formula & symmetry & case & method & remark & result & measured \\
\hline
In$_3$Ga$_2$B$_2$P$_7$ & R3m & - & r2SCAN & - & volume per atom 20.1 Å³ per atom & - \\
Pd2PtIn3 & P-3m1 & - & WC & - & bulk elastic modulus 138 GPa & - \\
beryllium telluride & P4$_2$/mnm & - & HSE06 & without LO-TO splitting & ω$_{max}$(Γ) 518 cm-1 & BeTe (F-43m): highest zone-centre phonon = 461 cm⁻¹ (film, Raman scattering) \\
ZrNbGaC & P63mc & - & r2SCAN+SOC & - & DOS within ~0.2 eV of E$_F$ 0.289 states/eV per atom & - \\
Mo$_6$RhCu & Pm-3 & - & MACE-MPA-0 (machine-learned potential) & - & bulk elastic modulus 281 GPa & - \\
Fe$_3$PtCo$_2$ & Cmmm & - & PBEsol+DMFT & - & largest persistent d-electron local moment in the paramagnet 2.066 Bohr magnetons; highest instantaneous on-site magnetic moment of the d electrons 2.510 Bohr magnetons & - \\
K$_2$NaLiSSe & Pmm2 & - & HSE06 & - & calculated VBM–CBM gap 3.49 eV & - \\
CsNaLiTaS$_4$ & I-4 & at 4 gigapascals & r2SCAN & - & unit-cell parameter a 6.834 angstrom; cell length c 8.441 angstrom; crystal density 3.977 g/cc; mean nearest-neighbour distance 2.476 angstrom; minimum distance from S to its nearest neighbors 2.263 angstrom; longest S bond length in the first coordination shell 2.456 angstrom & - \\
Al$_5$N$_2$P$_3$ & R3m & at the lattice parameters of Ga$_5$N$_2$P$_3$ & r2SCAN & - & mean nearest-neighbour distance 2.110 angstrom; first-shell ⟨d⟩ at the Al site 2.199 angstrom & - \\
MgCd3S2Se2 & R-3m & - & LDA (VWN) & - & calculated VBM–CBM gap 0.00 eV & - \\
nickel metaphosphate & C2/m & - & PBEsol & - & total magnetic moment per atom 0.22 μB per atom & - \\
ordered Ga$_{0.5}$Al$_{0.5}$N & P-4m2 & +0.8% (001) biaxial strain & PBEsol on HSE06 bands with spin–orbit coupling & doubtful & μ$_p$ at 300 K (isotropic average) 39.97 cm2/V·s; ⟨μ$_h$⟩ in the strained plane (300 K) 42.80 cm2/V·s; hole mobility μ$_h$ normal to the plane of strain at 300 K 34.31 cm2/V·s & Ga0.5Al0.5N (alloy, wurtzite, P63mc): hole mobility = 2.7 cm²/(V s) (film, 2.2e+17 carriers per cm³, p-type, Mg-doped, on AlN/sapphire template) \\